Computed values

## cubic Sn3Y, -3.6% [111] uniaxial strain
DFT-PBE results
remark: doubtful
density of states within about 0.2 eV of the Fermi level: 0.505 states/eV per atom

## V2O5 (I4/mmm)
WC results
volume: 15.3 Å³/atom
measured: V2O5 (Pmmn): volume = 12.91 Å³/atom (diffraction)

## AlInPAs (Pmm2, No. 25), under biaxial strain of -4.5% in the (001) plane, other dimensions fixed
DFT-PBEsol results
lowest optical phonon at the zone centre (negative if imaginary): 57.39 cm⁻¹
mean electronic relative permittivity: 10.02
long-wavelength refractive index (mean over directions): 3.165

## SiO2 (P6222, No. 180)
r²SCAN+D4 results
mean electron mass: 0.53 m_e
measured: SiO2 (amorphous): electron mass = 0.5 m_e (film, tunnelling effective mass, thermally grown thin oxide, Fowler-Nordheim tunnelling)

## strontium zirconium hafnium oxide (Sr2ZrHfO6) (Amm2, No. 38), under 6 GPa pressure
AM05 results
volume: 13.5 Å³/atom

## VLi5P2O9 (I4/mcm, No. 140), +0.5% isotropic strain within the (100) plane
DFT-PBE results
volume: 10.1 Å³/atom

## zinc-blende AlSb
PET-OMat-S+D3(BJ) (machine-learned potential) results
volume: 29.1 Å³/atom
measured: volume = 28.86 Å³/atom (diffraction)

## CdSnO2 (P4/nmm), on the lattice of ZnSnO2
DFT-HSE06 results
calculated band gap: 1.00 eV

## Ni3CoGe2Si2 (P4mm, No. 99)
DFT (LDA) results
density of states within about 0.2 eV of the Fermi level: 0.230 states/eV per atom

## calcium magnesium manganese oxide (CaMgMnO4) (Fmm2, No. 42)
DFT-PBEsol results
net moment: 0.00 μB/atom

## strontium titanium oxide (SrTiO3) (R3m, No. 160)
DFT-PBEsol results
lattice constant a: 5.511 Å
lattice constant c: 6.756 Å
density: 5.143 g/cm³
mean distance to the nearest neighbour: 2.069 Å
shortest distance from Ti to another atom: 1.910 Å
measured: SrTiO3 (tausonite, cubic perovskite, Pm-3m): density = 5.12 g/cm³

## Ta-Co-Al compound TaCoAl2 (I4/mmm, No. 139)
PET-OMat-S (machine-learned potential) results
remark: not the ground state; without LO-TO splitting
top optical phonon: 330 cm-1

## SnAgNaBaSe4 (C2, No. 5)
PBEsol0 results
calculated smallest direct gap: 2.560 eV

## rock-salt ZnTe
PET-OMAD-S (machine-learned potential) results
volume: 22.7 Å³/atom
measured: ZnTe (F-43m): volume = 28.22 Å³/atom (diffraction)

## ordered Cd0.5Zn0.5Se (R3m, No. 160), +2% isotropic strain within the (0001) plane
Stillinger-Weber (force field) results
volume: 25.7 Å³/atom

## ordered Ga0.5Al0.5N (R3m, No. 160), cell parameters taken from InAlN2
MS2 results
calculated band gap: 1.50 eV